DFT results

In2GaPAs2 (P3m1) | DFT (PBE) | a-axis lattice constant 4.218 angstrom | cell parameter along the c axis 10.35 angstrom | theoretical density 4.997 g cm⁻³ | mean distance to the closest neighbouring atom 2.529 angstrom
NaAgClBr (R3m), +1.5% biaxial strain in the (0001) plane | DFT (PBEsol) | static dielectric constant ε_0 9.5
CdHg3S4 (P3m1) | DFT (PBE) | theoretical density 6.562 g cm⁻³ | mean distance to the closest neighbouring atom 2.584 angstrom | a-axis lattice constant 4.226 angstrom | cell parameter along the c axis 13.79 angstrom | mean Hg-site bond distance (CN = 4) 2.591 angstrom
CsTlCrO3 (Cmcm) | DFT (r2SCAN) | maximum site-projected spin moment 1.930 μ_B
Mg2TiGeO6 (R3) | DFT (PBEsol) | bulk modulus K 176 GPa
SnSi2O6 (C222) | SCAN | computed direct band gap 3.717 eV
GeSiO4 (C2221) | DFT (r2SCAN) | V/N 14.3 Å³ per atom
TaNiAl2 (Fm-3m) | MACE-MPA-0 (machine-learned potential) | polycrystalline longitudinal sound velocity 4.588 km s⁻¹ | aggregate shear-wave velocity V_S 1.602 km s⁻¹ | θ_D from elastic constants 223.8 K
NaPd3 (I4/mmm), +3% biaxial strain in the (001) plane | DFT (PBEsol) | V/N 15.6 Å³ per atom
In2GaAlN4 (Ama2) | DFT (PBE) | theoretical density 5.888 g cm⁻³ | mean distance to the closest neighbouring atom 1.974 angstrom | a-axis lattice constant 6.752 angstrom | lattice parameter b 6.767 angstrom | cell parameter along the c axis 9.439 angstrom
ScGaN2 (R-3m) | SevenNet-0 (machine-learned potential) | V/N 10.6 Å³ per atom
NbTi3O8 (C2/m), -2.4% biaxial strain in the (100) plane | GFN1-xTB (tight binding) (remark: doubtful: the average over energy may be far from the value at the Fermi level itself, and can even change the other way) | D(E) averaged from about 0.4 eV below to about 0.4 eV above E_F 0.384 states/eV per atom
lutetium tantalate (P-4m2) | revPBE (remark: doubtful) | effective mass of electrons 0.67 m₀
RuAg (R-3m), on the lattice of CoAg | DFT-LDA | D(E) averaged from about 0.2 eV below to about 0.2 eV above E_F 1.074 states/eV per atom | average v_F 4.369 10⁵ m/s
ZrVSiN (R3m) | DFT (PBE) | formation enthalpy -0.83 eV per atom
Lu12FeNi2Ga2 (I4/mmm) | DFT (PBE) | magnetization M 0.00 μB per atom
CuInIr4O8 (F-43m), +2.4% uniaxial strain along [110] | MACE-MPA-0 (machine-learned potential) | V/N 12.4 Å³ per atom
Ta3CN2 (Pmm2), -1.6% uniaxial strain along [100] | DFT (PBEsol) | D(E) averaged from about 0.4 eV below to about 0.4 eV above E_F 0.238 states/eV per atom | energy relative to the unstrained structure 5.877 meV atom⁻¹ | tension-positive uniaxial stress -10.40 GPa
HfZrS4 (P-3m1) | PBE+D3(BJ) | static dielectric constant ε_0 34.0
InSc2BN4 (Cm), +1.5% biaxial strain in the (010) plane | DFT (PBEsol) (remark: doubtful) | hole eff. mass (directional harmonic avg.) 0.299 m₀
V2CrCo6Ni3 (R-3m) | DFT (PBE) | formation enthalpy -0.14 eV per atom
TiW7 (P2/m) | LAK | computed energy band gap 0.00 eV
AlB4N4P (R3m), +1.5% biaxial strain in the (0001) plane | DFT (PBE) | a-axis lattice constant 2.863 angstrom | cell parameter along the c axis 34.76 angstrom | theoretical density 3.174 g cm⁻³ | mean distance to the closest neighbouring atom 1.639 angstrom | minimum first-shell distance around P 1.838 angstrom | longest P bond length in the first coordination shell 1.964 angstrom
GeSi3 (P3m1) | GW (G0W0@PBE) | computed direct band gap 1.202 eV
tetragonal PTO (P4mm) | DFT (PBEsol) | V/N 12.6 Å³ per atom [expt.: volume = 12.68 Å³/atom (298 K, diffraction)]
TiIr3O8 (C2/m), at 2.5 GPa | DFT (PBEsol) | D(E) averaged from about 0.4 eV below to about 0.4 eV above E_F 0.406 states/eV per atom
NbMoSe4 (P-6m2), at 6 GPa | DFT (PBE) | D(E_F) 0.436 states/eV per atom
Ti2Pd3 (Cmcm) | DFT (PBEsol) | V/N 15.0 Å³ per atom [expt.: volume = 15.33 Å³/atom (diffraction)]
LaYAl2O6 (I-42m), -3.6% biaxial strain in the (001) plane, other dimensions held | MACE-MPA-0 (machine-learned potential) | energy relative to the unstrained structure 41.40 meV atom⁻¹ | avg. in-plane stress (+ = tension) -18.80 GPa
B1 titanium carbide | DFT (PBEsol) | V/N 9.9 Å³ per atom [expt.: volume = 10.13 Å³/atom (diffraction)]
half-Heusler ZrNiGe (F-43m) | DFT (PBEsol) | formation enthalpy -0.84 eV per atom
TaCoAl2 (I4/mmm) | DFT-LDA (remark: not the ground state) | computed energy band gap 0.00 eV